| compound | symmetry | method | remark | result | experiment |
|---|---|---|---|---|---|
| CaIr2O6 | Pnma, #62 | r2SCAN | may be too low, without LO-TO splitting | maximum phonon frequency 687 cm^-1 | - |
| Co2FeO4 | Imma, #74 | r2SCAN+U | - | maximum phonon frequency 682 cm^-1; phonon band center 386 cm^-1; ΘD from the first moment of the phonon DOS 740 K; width of the largest phonon bandgap 0 cm^-1; ZPE 71.7 meV atom⁻¹; specific heat capacity at constant volume cV (T = 298 K) 0.544 J g⁻¹ K⁻¹ | - |
| YNiGe3 | Cmmm, #65 | r2SCAN | - | maximum phonon frequency 310 cm^-1; phonon band center 169 cm^-1; ΘD from the first moment of the phonon DOS 324 K; width of the largest phonon bandgap 0 cm^-1; ZPE 31.4 meV atom⁻¹; specific heat capacity at constant volume cV (T = 298 K) 0.320 J g⁻¹ K⁻¹ | Debye temperature = 236 K (from the heat capacity, on a single crystal) |
| Cu2Cr3TaS8 | R-3m | r2SCAN | has imaginary modes; may be too low, without LO-TO splitting | maximum phonon frequency 412 cm^-1 | - |
| SrSn4(PO4)6 | R-3, #148 | r2SCAN | - | maximum phonon frequency 1259 cm^-1; frequency of the uppermost LO branch as q → 0 1259 cm^-1; phonon band center 496 cm^-1; ΘD from the first moment of the phonon DOS 951 K; width of the largest phonon bandgap 306 cm^-1; ZPE 92.2 meV atom⁻¹ | - |
| K4ZnP2 | R-3m, #166 | r2SCAN+rVV10 | - | maximum phonon frequency 449 cm^-1; frequency of the uppermost LO branch as q → 0 449 cm^-1; phonon band center 136 cm^-1; ΘD from the first moment of the phonon DOS 261 K; width of the largest phonon bandgap 143 cm^-1; ZPE 25.3 meV atom⁻¹ | - |
| CdMn3Br8 | R-3m, #166 | r2SCAN+U+rVV10 | - | maximum phonon frequency 226 cm^-1; frequency of the uppermost LO branch as q → 0 222 cm^-1; phonon band center 116 cm^-1; ΘD from the first moment of the phonon DOS 223 K; width of the largest phonon bandgap 7 cm^-1; ZPE 21.6 meV atom⁻¹ | - |
| HfZr2Ni4Bi2Sb2 | I-42m, #121 | r2SCAN | - | maximum phonon frequency 243 cm^-1; frequency of the uppermost LO branch as q → 0 243 cm^-1; phonon band center 159 cm^-1; ΘD from the first moment of the phonon DOS 304 K; width of the largest phonon bandgap 0 cm^-1; ZPE 29.5 meV atom⁻¹ | - |
| AgMg3(CO3)4 | C2, #5 | r2SCAN | may be too low, without LO-TO splitting | maximum phonon frequency 1612 cm^-1 | - |
| SrPd(PO4)2 | C2/c, #15 | r2SCAN | - | maximum phonon frequency 1190 cm^-1; phonon band center 479 cm^-1; ΘD from the first moment of the phonon DOS 918 K; width of the largest phonon bandgap 175 cm^-1; ZPE 89.0 meV atom⁻¹; specific heat capacity at constant volume cV (T = 298 K) 0.514 J g⁻¹ K⁻¹ | - |
| Ba2LaNbO6 | R-3, #148 | r2SCAN | - | maximum phonon frequency 765 cm^-1; phonon band center 257 cm^-1; ΘD from the first moment of the phonon DOS 493 K; width of the largest phonon bandgap 154 cm^-1; ZPE 47.8 meV atom⁻¹; specific heat capacity at constant volume cV (T = 298 K) 0.353 J g⁻¹ K⁻¹ | - |
| AgPdF6 | P-1, #2 | r2SCAN | - | maximum phonon frequency 628 cm^-1; frequency of the uppermost LO branch as q → 0 628 cm^-1; phonon band center 282 cm^-1; ΘD from the first moment of the phonon DOS 541 K; width of the largest phonon bandgap 121 cm^-1; ZPE 52.4 meV atom⁻¹ | - |